Calculated properties

| crystal | symmetry | case | observed | theory | result |
|---|---|---|---|---|---|
| SnSi5 | I-4m2 | - | - | DFT-LDA | elastic constant C33 136.5 GPa; elastic constant C44 61.27 GPa; ν_VRH 0.245; HV (empirical estimate) 7.802 GPa; longitudinal wave speed cL in a polycrystal 6.833 km s⁻¹; polycrystalline shear wave velocity 3.973 km s⁻¹ |
| BAlP2 | P3m1 | - | - | DFT (PBEsol) | elastic constant C33 303.4 GPa; elastic constant C44 54.53 GPa; ν_VRH 0.228; HV (empirical estimate) 10.84 GPa; longitudinal wave speed cL in a polycrystal 8.812 km s⁻¹; polycrystalline shear wave velocity 5.230 km s⁻¹ |
| trigonal NbSiC2 | P3m1 | - | - | DFT (PBEsol) | elastic constant C33 368.5 GPa; elastic constant C44 58.10 GPa; intraband plasma frequency ωp (isotropic average) 4.109 eV; free-carrier plasma energy in the ab plane 3.867 eV; ħω_p,c 4.556 eV; direction-averaged ρλ 10.26 10⁻¹⁶ Ω m² |
| rhombohedral LuBS3 | R-3c | - | - | DFT (PBEsol) | elastic constant C33 76.87 GPa; elastic constant C44 31.52 GPa; ν_VRH 0.329; longitudinal wave speed cL in a polycrystal 4.918 km s⁻¹; polycrystalline shear wave velocity 2.482 km s⁻¹; elastic Debye temperature θD 303.2 K |
| rhombohedral NaNCO | R3m | +2.4% equibiaxial strain in (0001) | - | DFT (PBEsol) | elastic constant C33 78.22 GPa; elastic constant C44 1.98 GPa; E_strain 1.511 meV per atom; average in-plane normal stress (+ tensile, − compressive) 0.850 GPa; ν_VRH 0.377 |
| chalcopyrite LiAlTe2 | - | - | - | DFT (PBEsol) | elastic constant C33 40.60 GPa; elastic constant C44 18.46 GPa; ν_VRH 0.319; longitudinal wave speed cL in a polycrystal 3.373 km s⁻¹; polycrystalline shear wave velocity 1.740 km s⁻¹; elastic Debye temperature θD 187.7 K |
| rhombohedral AlBAs2 | R3m | -0.75% equibiaxial strain in (0001) | - | DFT (PBEsol) | elastic constant C33 234.4 GPa; elastic constant C44 51.06 GPa; E_strain 1.281 meV per atom; average in-plane normal stress (+ tensile, − compressive) -1.486 GPa; ν_VRH 0.235; longitudinal wave speed cL in a polycrystal 6.372 km s⁻¹ |
| hexagonal NbB2 | - | - | - | DFT (PBEsol) | elastic constant C33 466.4 GPa; elastic constant C44 236.2 GPa; maximum phonon frequency at Γ (simulation cell) 815.3 cm-1; ν_VRH 0.208; longitudinal wave speed cL in a polycrystal 9.249 km s⁻¹; polycrystalline shear wave velocity 5.616 km s⁻¹ |
| 2H-CuInO2 | - | - | - | DFT (PBEsol) | elastic constant C33 343.9 GPa; elastic constant C44 17.70 GPa; ν_VRH 0.375; longitudinal wave speed cL in a polycrystal 5.377 km s⁻¹; polycrystalline shear wave velocity 2.401 km s⁻¹; elastic Debye temperature θD 338.3 K |
| brucite MgH2O2 | P-3m1 | - | C33 46.3 GPa (brucite, trigonal, single crystal, 300 K, Brillouin scattering), C44 21.7 GPa (brucite, trigonal, single crystal, 300 K, Brillouin scattering) | PBE+D3(BJ) | elastic constant C33 78.46 GPa; elastic constant C44 29.84 GPa; ν_VRH 0.198 |
| HgAl2Te4 | I-4 | - | - | DFT (PBEsol) | elastic constant C33 45.72 GPa; elastic constant C44 25.13 GPa; ν_VRH 0.260; longitudinal wave speed cL in a polycrystal 3.059 km s⁻¹; polycrystalline shear wave velocity 1.742 km s⁻¹; elastic Debye temperature θD 182.2 K |
| TiRuPtSi2 | I-4m2 | - | - | DFT (PBEsol) | elastic constant C33 351.2 GPa; elastic constant C44 38.87 GPa; intraband plasma frequency ωp (isotropic average) 4.389 eV; free-carrier plasma energy in the ab plane 3.845 eV; ħω_p,c 5.311 eV; direction-averaged ρλ 12.28 10⁻¹⁶ Ω m² |
| trigonal SrGaSiH | P3m1 | - | - | DFT (PBEsol) | elastic constant C33 65.83 GPa; elastic constant C44 44.40 GPa; ν_VRH 0.179; longitudinal wave speed cL in a polycrystal 5.199 km s⁻¹; polycrystalline shear wave velocity 3.250 km s⁻¹; elastic Debye temperature θD 406.4 K |
| NbW2CN2 | P-6m2 | - | - | DFT (r2SCAN) | elastic constant C33 855.0 GPa; elastic constant C44 224.6 GPa; ν_VRH 0.230; longitudinal wave speed cL in a polycrystal 7.338 km s⁻¹; polycrystalline shear wave velocity 4.346 km s⁻¹; elastic Debye temperature θD 655.6 K |
| WNb2CN2 | P-6m2 | - | - | DFT (r2SCAN) | elastic constant C33 681.6 GPa; elastic constant C44 208.2 GPa; intraband plasma frequency ωp (isotropic average) 2.063 eV; free-carrier plasma energy in the ab plane 2.469 eV; ħω_p,c 0.759 eV; direction-averaged ρλ 33.36 10⁻¹⁶ Ω m² |
| hexagonal Nb2VCN2 | P-6m2 | - | - | DFT (PBEsol) | elastic constant C33 833.2 GPa; elastic constant C44 171.3 GPa; intraband plasma frequency ωp (isotropic average) 3.727 eV; free-carrier plasma energy in the ab plane 4.404 eV; ħω_p,c 1.692 eV; direction-averaged ρλ 14.65 10⁻¹⁶ Ω m² |
| tetragonal IrO2 | P42/mnm | - | - | DFT (PBEsol) | elastic constant C33 666.9 GPa; elastic constant C44 110.5 GPa; ν_VRH 0.347 |
| rhombohedral ordered Ge0.5Si0.5C | R3m | - | - | DFT (PBEsol) | elastic constant C33 462.9 GPa; elastic constant C44 109.2 GPa; ν_VRH 0.179; longitudinal wave speed cL in a polycrystal 9.204 km s⁻¹; polycrystalline shear wave velocity 5.755 km s⁻¹; elastic Debye temperature θD 834.8 K |